C13H6F3I2N (P212121): calculated and measured properties

Volume: calculated: HSE06+D3 14.15 Å³/atom; rVV10 13.51 Å³/atom; LDA 12.77 Å³/atom; r2SCAN+D3(BJ) 13.7 Å³/atom | lab: 13.91 Å³/atom (120 K, diffraction)